First-principles data

Formula; Space group; Case; Method; Remark; Highest zone-center phonon [cm⁻¹]; experimental value
NiCu3Al4; Pmmm, No. 47; -; PET-OMat-S (machine-learned potential); without LO-TO splitting; 327; -
cubic strontium titanate; -; -; GGA-PBE; without LO-TO splitting; 511; highest zone-centre phonon 544 cm⁻¹ (cubic perovskite, single crystal, 300 K, infrared ellipsometry)
Na2Cu2WO6; C2/m, No. 12; -; PET-OMat-S (machine-learned potential); without LO-TO splitting; 748; -
CaF2-type nickel disilicide; -; -; AM05; without LO-TO splitting; 344; -
aluminum antimonide; -; -0.8% uniaxial strain along [110]; r²SCAN; without LO-TO splitting; 316; unstrained AlSb (F-43m): highest zone-centre phonon 319 cm⁻¹ (infrared reststrahlen reflectivity)
magnesium sulfide; F-43m, No. 216; +0.75% uniaxial strain along [111]; PBE+D3(BJ); without LO-TO splitting; 342; unstrained MgS (Fm-3m): highest zone-centre phonon 240 cm⁻¹ (infrared spectroscopy)
zinc-blende beryllium sulfide; F-43m, No. 216; -; PBEsol+D3(BJ)-ATM; without LO-TO splitting; 596; -
HgAu2N; P4/mmm; -; DFT-LDA; "doubtful: it relaxed to a cell whose proportions differ from the given one's by over 8%; without LO-TO splitting"; 493; -
PrLaAl2Si2; Imm2; -; PET-OMat-S (machine-learned potential); without LO-TO splitting; 417; -
tantalum nitride; P6_3/mmc, No. 194; -; r²SCAN; without LO-TO splitting; 681; -
NaSb; P4/mmm, No. 123; -; SevenNet-l3i5 (machine-learned potential); without LO-TO splitting; 142; -
CaMg2Sb2; P-3m1, No. 164; -; GGA-PBE; without LO-TO splitting; 240; -